formula  space group  system  functional  remark  calculated electronic band gap [eV]  observed
orthorhombic Al2Ru  Fddd  -1.5% [010] uniaxial strain  evGW0@r2SCAN  -  1.06  unstrained Al2Ru (Fddd): band gap = 0.3 eV (polycrystal, 95% dense, Arrhenius fit of resistivity above 500 K)
monoclinic Nb2TiZrN2  Pm  keeping the ZrTiMo2N2 lattice  HISS  -  0.00  -
tetragonal Zr2Ge  I4/mcm  -  HSE06  -  0.00  -
TlRbBi2S4  C2  on the lattice of CsRbBi2S4  HSE06  -  2.25  -
orthorhombic NiNbTi2  Cmmm  -  r2SCAN+rVV10  -  0.00  -
tetragonal GaZn2CuTe4  I-42m  under biaxial strain of -1.6% in the (100) plane  optB88-vdW  -  0.50  -
monoclinic SnPbSTe  C2/m  -  PBEsol  -  0.00  -
monoclinic VLi5O5  C2/m  -  PBEsol  -  1.45  -
InGa2P3  P63mc  -  WC  -  0.89  -
orthorhombic Ti4SiCN2  Pmm2  keeping the Mo4SiCN2 lattice  HSE06  -  0.00  -
cubic Cu4LiRh  F-43m  -  HSE06  -  0.00  -
tetragonal SnIn2Ag2Sb  P-4m2  -  HISS  -  0.00  -
Ca3Zn  Pm-3m  -  HISS  -  0.00  -
alpha-GeSe  Pnma  -  LDA (VWN)  -  0.76  band gap = 1.2 eV (optical)
triclinic SrBa3N4I2  P1  -  HSE06  -  0.00  -
orthorhombic VCu2RbS4  Ama2  shear strain of +2.25% between the [100] and [010] directions  LDA  -  1.10  unstrained VCu2RbS4 (Ama2): band gap = 1.45 eV (optical measurement)
Ta3Sb2  R-3m  -  M06-SX  -  0.00  -
W3Ti  Fm-3m  -  HSE06  -  0.00  -
NiAs-type aluminum arsenide  P63/mmc  -1% [0001] uniaxial strain  PBEsol  -  0.00  unstrained AlAs (F-43m): band gap = 2.16 eV (298 K)
hexagonal magnesium boron nitride (Mg3BN3)  P63/mmc  -1.5% [1-100] uniaxial strain  HSE06  -  2.50  -
rhombohedral AlGa5InAs7  R3m  -  HSE06  -  1.01  -
orthorhombic AlRuZr  Cmcm  -  HSE06  -  0.00  -
beta-gallium(III) oxide  -  -  HSEsol  -  4.08  band gap = 4.9 eV (monoclinic)
rhombohedral RuLiP2O6  R3  -  HSE06  doubtful: it relaxed to a cell whose proportions differ from the given one's by over 8%  2.10  -